LiBa3Os2O9 (P63/mmc): theory against experiment

Volume. Calculations give 13.73 Å³/atom with r²SCAN. In the lab it is 13.75 Å³/atom (diffraction).